## Fe4Co3 (I4/mmm), at 16 GPa
GAM results
net magnetic moment: 2.4 μB per atom

## tetragonal BiPd6Zr (P4/mmm)
hybrid DFT (HSE06) results
density of states within about 0.2 eV of the Fermi level: 0.325 states/eV per atom

## orthorhombic AlZnAg2Te4 (Aem2)
DFT (r2SCAN) results
volume: 30 Å³ per atom

## monoclinic Au4V (C2/m), +3% biaxial strain in the (100) plane, other dimensions held
DFT (r2SCAN) results
net magnetic moment: 0.0 μB per atom
observed: unstrained Au4V (phase not stated): saturation moment per atom = 0.166 μB (4.2 K, at 44 kOe, ordered by annealing under compression)

## cubic AgRh2Ge (Fm-3m)
DFT (PBEsol) results
density of states within about 0.2 eV of the Fermi level: 0.423 states/eV per atom
mean Fermi velocity: 4.828 10⁵ m/s
shear modulus (Hill average): 24.17 GPa
Young's modulus (Hill average): 69.80 GPa
elastic constant C11: 262.1 GPa
elastic constant C12: 179.7 GPa

## trigonal AlGaNSb (P3m1)
DFT (r2SCAN) results
density: 5.094 g/cm³
mean distance to the nearest neighbour: 2.102 Å
lattice constant a: 3.136 Å
lattice constant c: 8.896 Å
mean distance from the N site to its 4 nearest neighbours: 1.931 Å

## SnGeSe2 (C2)
DFT (PBEsol) results
energy relative to the C2/m order: 1.415 meV/atom

## rhombohedral ordered Si0.375Ge0.625 (R3m)
GW (G0W0@r²SCAN) results
calculated band gap: 0.9 eV

## Ta2TiSi2C5 (P3m1)
DFT (r2SCAN) results
density of states within about 0.2 eV of the Fermi level: 0.288 states/eV per atom

## tetragonal FeZrBC (P4/nmm)
MACE-MPA-0 (machine-learned potential) results
remark: not the ground state
shear modulus (Hill average): 93.14 GPa
Young's modulus (Hill average): 239.2 GPa
elastic constant C11: 294.0 GPa
elastic constant C12: 146.3 GPa
elastic constant C13: 108.9 GPa
elastic constant C33: 346.4 GPa

## hexagonal Lu2MgB6 (P6_3/mmc)
DFT (PBEsol) results
density of states within about 0.4 eV of the Fermi level: 0.277 states/eV per atom
shear modulus (Hill average): 156.5 GPa
Young's modulus (Hill average): 361.2 GPa
highest zone-centre vibration of the computed cell: 700.4 cm⁻¹
energy relative to the P6/mmm order with 67% unlike pairs: 20.66 meV/atom
Poisson's ratio (Hill average): 0.154

## monoclinic Ag2SiTe3 (Cm)
DFT (PBEsol) results
density of states within about 0.4 eV of the Fermi level: 0.393 states/eV per atom

## triclinic Al4CuPtCaSr (P1)
PET-OMAD-S (machine-learned potential) results
bulk modulus: 56 GPa

## 3R-Lu2CCl2, at 1 GPa
HSE06+D3 results
lattice constant a: 3.590 Å
lattice constant c: 27.00 Å
density: 7.153 g/cm³
mean distance to the nearest neighbour: 2.543 Å
shortest distance from Cl to its first shell of neighbours: 2.694 Å
longest distance from Cl to its first shell of neighbours: 2.694 Å
observed: Lu2CCl2 (3-layer polytype, R-3m) at ambient pressure: a = 3.602, c = 27.16 Å (X-ray diffraction)

## scheelite-type barium tungsten oxide, -0.75% biaxial strain in the (001) plane
PET-OMat-S (machine-learned potential) results
energy relative to the unstrained cell: 0.627 meV/atom
mean in-plane stress, positive in tension: -0.767 GPa

## HfNbCS (P-3m1)
r²SCAN-L results
remark: doubtful: it includes the strain energy of another functional's geometry
formation energy: -1.2 eV per atom

## tetragonal GaAuS2 (I-42d)
hybrid DFT (HSE06) results
onset of strong absorption (10 per μm): 2.994 eV
reflectance at 589 nm: 22.19 %
refractive index at 193 nm: 2.411

## tetragonal ordered Ba3Si0.5Ge0.5O (P4/mmm)
DFT (PBEsol) results
density: 5.347 g/cm³
mean distance to the nearest neighbour: 2.866 Å
lattice constant a: 5.296 Å
lattice constant c: 10.59 Å
mean distance from the Ba site to its 2 nearest neighbours: 2.648 Å

## monoclinic CuMnSi (Cm)
DFT (PBEsol) results
remark: doubtful
formation energy: -0.2 eV per atom

## tetragonal GaFeNi2N (P4/mmm)
DFT (r2SCAN) results
density: 7.994 g/cm³
mean distance to the nearest neighbour: 2.037 Å
lattice constant a: 3.759 Å
lattice constant c: 3.777 Å
mean distance from the Ni site to its 2 nearest neighbours: 1.880 Å

## CsCl-type scandium monophosphide
mBEEF results
volume: 18 Å³ per atom
observed: ScP (Fm-3m): volume = 18.74 Å³/atom (diffraction)

## LuInSe2 (R-3m)
SevenNet-0 (machine-learned potential) results
formation energy: -1.3 eV per atom

## orthorhombic AlSn5Co6 (Cmmm), spins alternating (001) planes
r²SCAN+rVV10 results
density of states within about 0.4 eV of the Fermi level: 0.386 states/eV per atom
largest spin moment on one atom: 1.050 μB

## tetragonal Cu3IrSc4 (P4/mmm)
DFT (PBEsol) results
density of states within about 0.4 eV of the Fermi level: 0.736 states/eV per atom